Pt2CdZn [P4/mmm] | r²SCAN | volume per atom 16 Å³/atom; vs observed: volume = 15.22 Å³/atom (diffraction)
La9ThAl2N5 [P4/mmm] | PBEsol | volume per atom 23 Å³/atom
Li2HoYTe4 [P2/m] | r2SCAN+rVV10 | volume per atom 28 Å³/atom
PbSe [Cmcm] | rev-vdW-DF2 | volume per atom 29 Å³/atom; vs observed: PbSe (Fm-3m): volume = 28.67 Å³/atom (298 K, diffraction)
Sr2Si5N8 [Pnma] | r²SCAN | volume per atom 12 Å³/atom
TlCu16B15S32 [P-4] | B3LYP | volume per atom 15 Å³/atom
Ca5ScS6 [P-3m1] | r²SCAN | volume per atom 22 Å³/atom
CaY7Si8Te24 [R3] | r2SCAN+rVV10 | volume per atom 33 Å³/atom
BaGeSe2 [Pbcm] | r²SCAN | volume per atom 32 Å³/atom
CuAlTa4Te4 [P422] | r2SCAN+rVV10 | volume per atom 26 Å³/atom
Sr2PtO4 [Pbca] | r²SCAN | volume per atom 14 Å³/atom
LiAlW2N4 [Pnnm] | r²SCAN | volume per atom 9 Å³/atom
ScRh6SiAs3 [P-6m2] | r²SCAN | volume per atom 15 Å³/atom
Pd5InTe2 [I4/mmm] | r²SCAN | volume per atom 20 Å³/atom
Mn6Fe4Ge3Si3 [P-62m] | r²SCAN | volume per atom 13 Å³/atom
KLi8CuCo5Si5O20 [Pc] | r2SCAN+U | volume per atom 11 Å³/atom
Ba3NiO4 [R-3] | r2SCAN+U | volume per atom 19 Å³/atom
K3BiCl6 [P2_1/c], no spin | HSEsol | volume per atom 30 Å³/atom
LuY3S6 [P2_1/m] | r2SCAN+rVV10 | volume per atom 21 Å³/atom
ScSbF8 [C2/m] | r²SCAN | volume per atom 17 Å³/atom
Cu3VO4 [I-42m] | HSE06 | volume per atom 12 Å³/atom
TiV2Tc3 [P4/mmm] | r²SCAN | volume per atom 14 Å³/atom
Pt2OS [P-4m2] | HSE06 | volume per atom 15 Å³/atom
Ba2ZnWO6 [Fm-3m] | r²SCAN | volume per atom 13 Å³/atom; vs observed: volume = 13.37 Å³/atom (diffraction)